[rev-vdW-DF2] monoclinic Ge3As2Te6 in Cm: atomic volume = 28 Å³ per atom
[r²SCAN+rVV10] triclinic TlHg3Cd3SnAs3Se12 in P1: atomic volume = 29 Å³ per atom
[HSE06] cubic Sr8Al4TaNb3O24 in Pm-3m: atomic volume = 12 Å³ per atom
[r²SCAN] orthorhombic AgAuBe4 in Pmn2_1, without spin polarization: atomic volume = 11 Å³ per atom
[SCAN] monoclinic Li5Al10Nb3V2N20 in P2_1: atomic volume = 11 Å³ per atom
[revTPSS] rhombohedral Sc4Mo3 in R-3: atomic volume = 19 Å³ per atom
[r²SCAN+rVV10] ScV3O9 in C2/c: atomic volume = 16 Å³ per atom
[r²SCAN] tetragonal Al2H in P4_2/mnm: atomic volume = 12 Å³ per atom
[r²SCAN+rVV10] Mg3Zn9As8 in I212121, no spin: atomic volume = 21 Å³ per atom
[r²SCAN] tetragonal KMgSbTe in P4/nmm: atomic volume = 34 Å³ per atom
[r²SCAN+rVV10] trigonal Bi4Te in P-3m1: atomic volume = 35 Å³ per atom
[r²SCAN+rVV10] monoclinic BaLa2WO7 in P2_1/c: atomic volume = 14 Å³ per atom
[r²SCAN] hexagonal LiMgTi2TaC2O3 in P6_3mc: atomic volume = 10 Å³ per atom
[r²SCAN] cubic Pb3GeO4 in I-43m: atomic volume = 18 Å³ per atom
[r²SCAN+D4] trigonal Y2NBrF in P-3m1: atomic volume = 18 Å³ per atom
[HSEsol] orthorhombic Ga3P4H3 in Cmc2_1: atomic volume = 17 Å³ per atom
[r²SCAN+rVV10] tetragonal GeNbTe in P4/nmm: atomic volume = 22 Å³ per atom
[HSE06] orthorhombic Zn4H2SeBr4 in Cmc2_1: atomic volume = 28 Å³ per atom
[r²SCAN] tetragonal LiSmBi2 in P4/nmm: atomic volume = 27 Å³ per atom
[HSE06] Cd2In3AlGe2P8 in P-4: atomic volume = 23 Å³ per atom
[r²SCAN+rVV10] Ca2PdV2O8 in C2/m: atomic volume = 14 Å³ per atom
[MS2] Sn2OIF in Cccm: atomic volume = 22 Å³ per atom
[r²SCAN] tetragonal Mg2CdIn6Ge3P12 in I-42m: atomic volume = 24 Å³ per atom
[r²SCAN] Ca2V2O7 in Ima2: atomic volume = 12 Å³ per atom
[r²SCAN+rVV10] orthorhombic VS (vanadium(II) sulfide) in Cmcm: atomic volume = 16 Å³ per atom [experimental value: VS (P63/mmc): volume = 14.21 Å³/atom (diffraction)]
[r²SCAN] orthorhombic Mn2Si13C11N4 in Cmc2_1: atomic volume = 10 Å³ per atom
[r²SCAN] triclinic Sn2Ta2O7 in P1, without spin polarization: atomic volume = 14 Å³ per atom [experimental value: Sn2Ta2O7 (Fd-3m): volume = 13.04 Å³/atom (diffraction)]
[r²SCAN+rVV10] triclinic C17H50Br in P1: atomic volume = 9 Å³ per atom
[HSEsol] RaGeO3 in P63/mmc: atomic volume = 14 Å³ per atom
[r²SCAN+rVV10] 3R-AgScO2: atomic volume = 14 Å³ per atom
[r²SCAN] tetragonal ScTiCN in P4/mmm: atomic volume = 11 Å³ per atom
[r²SCAN] cubic NaTlMg6S8 in Fm-3m: atomic volume = 19 Å³ per atom